First-principles data

ScSb$_{2}$O$_{4}$Cl in No. 123 / HSE / formation energy per atom: -2.0 eV atom⁻¹
YGe$_{3}$ in No. 139 / MACE-MPA-0 (machine-learned potential) / lowest zone-centre optic mode frequency (negative when imaginary): 29.25 cm-1
Ga$_{3}$BN$_{3}$Sb in No. 8, at p = 9 GPa / GGA-PBEsol / mean atomic volume: 13 Å^3/atom
Mo$_{2}$ZrVSe$_{8}$ in No. 25 / r²SCAN (remark: doubtful: it includes the strain energy of another functional's geometry) / formation energy per atom: -0.8 eV atom⁻¹
Tl2MgCl2I2 in I4/mmm, at 1.5 GPa / GGA-PBEsol / mean atomic volume: 29 Å^3/atom
CO$_{2}$-III in No. 64, at p = 4 GPa / BEEF-vdW / lowest zone-centre optic mode frequency (negative when imaginary): 83.69 cm-1
CrCo$_{5}$Cu$_{2}$ in No. 139 / GGA-PBEsol (remark: doubtful) / lowest zone-centre optic mode frequency (negative when imaginary): 158.4 cm-1
SrCaBi$_{4}$O$_{8}$ in No. 8 / MACE-MPA-0+D3(BJ) (machine-learned potential) / mean atomic volume: 18 Å^3/atom
Ti$_{3}$Fe$_{4}$In in No. 123 / SevenNet-l3i5 (machine-learned potential) / Hill shear modulus: 57.87 GPa / E$_{Hill}$: 157.8 GPa / c$_{11}$: 294.8 GPa / c$_{12}$: 143.9 GPa / c$_{13}$: 143.2 GPa / c$_{33}$: 277.3 GPa
Sr$_{2}$IrPt$_{3}$In$_{4}$ in No. 115, at p = 6 GPa / GGA-PBEsol (remark: doubtful) / mean density of states in a window of roughly ±0.2 eV centred on E$_{F}$: 0.501 states/eV per atom
LaCe$_{2}$In$_{2}$ in No. 44, under uniaxial strain of +1.6% in the [100] direction, other dimensions fixed / r²SCAN / calculated band-gap energy: 0.0 eV
β-Y$_{2}$Si$_{2}$O$_{7}$ / r²SCAN / mean atomic volume: 13 Å^3/atom; vs expt.: volume = 12.92 Å³/atom (280 K, diffraction)
Bi2CN2O2 in P-3m1, on the lattice of Y2CN2O2 / HSE / calculated direct band gap: 3.486 eV
Zn$_{4}$S$_{2}$SeTe in No. 156, uniaxial strain ε = +2% along [0001] / r²SCAN / lattice constant a: 3.968 angstrom / unit cell dimension c: 26.71 angstrom / mass density: 4.854 g cm⁻³ / average nearest-neighbour interatomic distance: 2.407 angstrom / minimum first-shell distance around S: 2.340 angstrom / largest S–ligand distance in the first coordination shell: 2.407 angstrom
Cu$_{6}$ZnO$_{8}$ in No. 225, uniaxial strain ε = -1.5% along [111] / r²SCAN / lattice constant a: 9.016 angstrom / mass density: 5.209 g cm⁻³ / average nearest-neighbour interatomic distance: 1.897 angstrom / minimum first-shell distance around Cu: 1.874 angstrom / largest Cu–ligand distance in the first coordination shell: 1.895 angstrom / mean transverse strain ε$_{trans}$: 0.619 %
Mg$_{5}$ZrTa$_{3}$ in No. 12, C2/m atomic arrangement with 50% mixed pairs / GGA-PBEsol / mean atomic volume: 20 Å^3/atom
MnAg$_{8}$Cu$_{2}$ in No. 12 / r²SCAN / mean atomic volume: 16 Å^3/atom
rhombohedral BaTiO$_{3}$ / DD-RSH-CAM / calculated direct band gap: 5.456 eV; vs expt.: BaTiO3 (P4mm): smallest direct gap = 3.05 eV (298 K, optical absorption)
MnAl$_{2}$HfO$_{6}$ in No. 146 / HSE (remark: not the ground state) / bulk modulus B: 189 GPa
AuCN in No. 160 / HSE06+D3 / calculated band-gap energy: 4.4 eV
CaAu$_{4}$P$_{2}$ in No. 166 / HSE (remark: doubtful: it includes the strain energy of another functional's geometry) / formation energy per atom: -0.2 eV atom⁻¹
ZrTiVS6 in Cm / rVV10 / mean density of states in a window of roughly ±0.2 eV centred on E$_{F}$: 0.465 states/eV per atom / spin polarisation near the Fermi level: 90.02 % / largest atomic spin magnetic moment: 0.924 Bohr magnetons
Hf2NbTe6 in P-31c / LDA / calculated band-gap energy: 0.0 eV
Fe$_{14}$CoGa in No. 65 / r²SCAN / calculated band-gap energy: 0.0 eV
NaFeAlH6 in P312, -1.5% biaxial strain in the (0001) plane / PBEsol+DMFT / calculated band-gap energy: 1.3 eV
ThTeF$_{2}$ in No. 59 / r²SCAN / lattice constant a: 4.209 angstrom / lattice parameter b: 5.832 angstrom / unit cell dimension c: 6.352 angstrom / mass density: 8.469 g cm⁻³ / average nearest-neighbour interatomic distance: 2.659 angstrom
Pb$_{2}$Cd$_{3}$SnS$_{6}$ in No. 156 / PET-OMAD-S (machine-learned potential) / mean atomic volume: 22 Å^3/atom
rhombohedral BiFeO$_{3}$ in No. 161 / mTASK / largest atomic spin magnetic moment: 4.181 Bohr magnetons; vs expt.: ordered moment = 3.8 μB (for Fe, approximate)
MnPd$_{4}$Cu$_{3}$Ni in No. 42, at p = 6 GPa / PBEsol+DMFT / largest paramagnetic-state d-shell local moment at long times: 3.829 Bohr magnetons / highest instantaneous on-site magnetic moment of the d electrons: 3.937 Bohr magnetons
Ni$_{3}$PdPt$_{4}$Sn$_{4}$ in No. 8 / r²SCAN / mean atomic volume: 16 Å^3/atom
WAu$_{5}$ in No. 65 / HSE / mean atomic volume: 17 Å^3/atom
Rb2PtF5 in P4/mmm / GGA-PBEsol / formation energy per atom: -2.1 eV atom⁻¹